Computed values

crystal, symmetry, case, theory, remark, result, measured
HfGeO4, I41/a, "Li substituting for Ge, 1 in 8", DSH, -, computed maximum bandgap in the neighbourhood of the Fermi energy 3.525 eV; computed occupied-unoccupied gap 0.000 eV; net μ_spin per cell 3 μB; maximum site-projected spin moment 0.592 μB, -
FrNiBr3, P63/mmc, -, HSE03, -, computed maximum bandgap in the neighbourhood of the Fermi energy 3.187 eV; computed occupied-unoccupied gap 3.187 eV; maximum site-projected spin moment 1.638 μB, -
tetragonal KAuH3, No. 139, "Cu_Au defect (4-fold site), 1 in 8", GGA-PBEsol, -, computed maximum bandgap in the neighbourhood of the Fermi energy 0.552 eV; computed occupied-unoccupied gap 0.552 eV, -
orthorhombic manganese(II) tungstate (MnWO4), No. 63, -, HSE, not the ground state, computed maximum bandgap in the neighbourhood of the Fermi energy 4.029 eV; computed occupied-unoccupied gap 4.029 eV; maximum site-projected spin moment 4.406 μB, MnWO4 (P2/c): ordered moment 4.42 μB (for Mn)
KTaO3, Pm-3m, "Ag substituting for Ta, 25% Ag", GGA-PBEsol, "doubtful: the moment doesn't fit the electron count, so bands are partly filled on this k-mesh", computed maximum bandgap in the neighbourhood of the Fermi energy 2.204 eV; computed occupied-unoccupied gap 0.000 eV, KTaO3 (Pm-3m): band gap 3.5 eV (n-type)
trigonal RbLiSiF6, No. 149, "neutral Vac_F defect, 27-atom cell", HSE, -, computed maximum bandgap in the neighbourhood of the Fermi energy 5.907 eV; computed occupied-unoccupied gap 2.418 eV; net μ_spin per cell 1 μB; maximum site-projected spin moment 0.129 μB, -
triclinic ordered Mg0.25Cd0.75S0.75Se0.25, No. 1, -, HSE, -, computed maximum bandgap in the neighbourhood of the Fermi energy 2.211 eV; computed occupied-unoccupied gap 2.211 eV, -
Cd3ZnTe4, Pm, "neutral Te vacancy (site 3 of 4), 32-atom cell", PBEsol+D3, -, computed maximum bandgap in the neighbourhood of the Fermi energy 1.184 eV; computed occupied-unoccupied gap 1.184 eV, -
monoclinic arsenic(III) selenide (As2Se3), No. 12, -, GW (G0W0 from r²SCAN), -, computed maximum bandgap in the neighbourhood of the Fermi energy 0.974 eV; computed occupied-unoccupied gap 0.974 eV, "As2Se3 (amorphous): optical gap 1.76 eV (298 K, Tauc gap)"
Ruddlesden-Popper Sr2TiO4, I4/mmm, -, r²SCAN+D3(BJ)-ATM, -, computed maximum bandgap in the neighbourhood of the Fermi energy 2.441 eV; computed occupied-unoccupied gap 2.441 eV, "band gap 3.52 eV (powder, 295 K, diffuse reflectance)"
cubic NaBaIrH6, No. 216, -, PBE0, -, computed maximum bandgap in the neighbourhood of the Fermi energy 5.240 eV; computed occupied-unoccupied gap 5.240 eV, -
trigonal Sn2Sb2Se5, No. 164, -, HSE, -, computed maximum bandgap in the neighbourhood of the Fermi energy 0.436 eV; computed occupied-unoccupied gap 0.436 eV, -
rhombohedral VMoF6, No. 148, -, r²SCANh, -, computed maximum bandgap in the neighbourhood of the Fermi energy 1.806 eV; computed occupied-unoccupied gap 1.806 eV; maximum site-projected spin moment 1.990 μB, -
tetragonal Cs2SeF2Cl4, No. 139, -, DD-r²SCANH, -, computed maximum bandgap in the neighbourhood of the Fermi energy 5.278 eV; computed occupied-unoccupied gap 5.278 eV, -
monoclinic ordered Ge1.5Si1.5N4, No. 9, -, HSE, -, computed maximum bandgap in the neighbourhood of the Fermi energy 4.954 eV; computed occupied-unoccupied gap 4.954 eV, -
monoclinic Sr2PrSbO6, No. 14, -, HISS, doubtful, computed maximum bandgap in the neighbourhood of the Fermi energy 4.713 eV, -
ScI3, -, sheet, AM05, -, computed maximum bandgap in the neighbourhood of the Fermi energy 2.232 eV; computed occupied-unoccupied gap 2.232 eV, -
tetragonal Tl2HgSiTe4, No. 121, "neutral H_i defect, 32-atom cell", revPBE0, -, computed maximum bandgap in the neighbourhood of the Fermi energy 1.100 eV; computed occupied-unoccupied gap 1.100 eV; net μ_spin per cell 1 μB; maximum site-projected spin moment 0.348 μB, -
cubic Rb2AgFeF6, No. 225, -, B1WC, not the ground state, computed maximum bandgap in the neighbourhood of the Fermi energy 2.652 eV; computed occupied-unoccupied gap 2.652 eV; maximum site-projected spin moment 4.250 μB, -
Be2Ge2PAs3, C2, "In substituting for Ge, 25% In", r²SCAN+D3(BJ)-ATM, -, computed maximum bandgap in the neighbourhood of the Fermi energy 0.557 eV; computed occupied-unoccupied gap 0.000 eV, -
beta-YDS, -, "Pb_Si defect, 1 in 6", evGW@r²SCAN, -, computed maximum bandgap in the neighbourhood of the Fermi energy 5.922 eV; computed occupied-unoccupied gap 5.922 eV, -
hexagonal ordered WSe1.5Te0.5, No. 187, "neutral W_Te defect, 48-atom cell", DFT-LDA, -, computed maximum bandgap in the neighbourhood of the Fermi energy 0.348 eV; computed occupied-unoccupied gap 0.000 eV, -
ordered Sn0.8Ge0.2SSe, -, atomically thin sheet, HSE, -, computed maximum bandgap in the neighbourhood of the Fermi energy 1.424 eV; computed occupied-unoccupied gap 1.424 eV, -
trigonal manganese silicon telluride (Mn3Si2Te6), No. 163, "neutral Vac_Te defect, 44-atom cell", HISS, not the ground state, computed maximum bandgap in the neighbourhood of the Fermi energy 1.342 eV; computed occupied-unoccupied gap 1.342 eV; net μ_spin per cell 60 μB; maximum site-projected spin moment 4.741 μB, -
InKBr3, P-3, "Rb at the K position (9-fold site), site fraction 1/8", DD-r²SCANH, -, computed maximum bandgap in the neighbourhood of the Fermi energy 4.761 eV; computed occupied-unoccupied gap 4.761 eV, -
triclinic cadmium pyrophosphate (Cd2P2O7), No. 2, -, r²SCAN+D3(BJ)-ATM, -, computed maximum bandgap in the neighbourhood of the Fermi energy 3.614 eV; computed occupied-unoccupied gap 3.614 eV, -
NaAg3S2, Fd-3m, "Ni substituting for Ag, 1 in 12", DFT-LDA, doubtful, computed maximum bandgap in the neighbourhood of the Fermi energy 0.477 eV, -
monoclinic K2Mn3S4, No. 13, "neutral K_i defect, 36-atom cell", HSE, not the ground state, computed maximum bandgap in the neighbourhood of the Fermi energy 2.086 eV; net μ_spin per cell 59 μB; maximum site-projected spin moment 4.450 μB, -
ScIn5N6, P31m, "As substituting for N (site 2 of 3), 1 in 18", N12, -, computed maximum bandgap in the neighbourhood of the Fermi energy 0.526 eV; computed occupied-unoccupied gap 0.526 eV, -
rhombohedral Ge2Bi2S2Te3, No. 160, "As_Te defect (next to 3 Ge), 8.33% As", DFT-LDA, -, computed maximum bandgap in the neighbourhood of the Fermi energy 0.236 eV; computed occupied-unoccupied gap 0.000 eV, -
monoclinic HfAsO4F, No. 12, "Cl_O defect (site 1 of 3), 1 in 16", HSE, -, computed maximum bandgap in the neighbourhood of the Fermi energy 2.278 eV; computed occupied-unoccupied gap 2.064 eV; net μ_spin per cell 1 μB; maximum site-projected spin moment 0.284 μB, -
monoclinic CdHg2SeTe2, No. 8, -, B3LYP, "doubtful: the run may have ended in a false, metastable or unconverged electronic or spin state", computed maximum bandgap in the neighbourhood of the Fermi energy 0.378 eV; computed occupied-unoccupied gap 0.378 eV, -